Within HSE06, orthorhombic MgSiN2 [Pna21] (at 2 GPa) is found to have a calculated direct band gap of 6.151 eV and a median photon energy hν for optical transitions of 11.05 eV. Experimentally, MgSiN2 (Pna21) has a smallest direct gap of 6.35 eV (film, optical transmittance).
Within HSE06+D3, CO2 [Pnma] is found to have a calculated VBM–CBM gap of 8.37 eV.
Ni2Au3CuSn6 [P-31m] (+1% biaxial strain in the (0001) plane, other dimensions held) was studied in r²SCAN (remark: doubtful: the average over energy may be far from the value at the Fermi level itself, and can even change the other way), where its density of states N(E) averaged over approximately E_F ± 0.4 eV equals 0.399 states/eV per atom.
Within HSE06, Lu3O4Br [P4/mmm] (remark: doubtful: the cell is unstable against strain in DFT) is found to have a second-order elastic constant C11 of 200.9 GPa, a second-order elastic constant C12 of 73.69 GPa, a second-order elastic constant C13 of 15.92 GPa, a second-order elastic constant C33 of 85.68 GPa and a second-order elastic constant C44 of -13.54 GPa.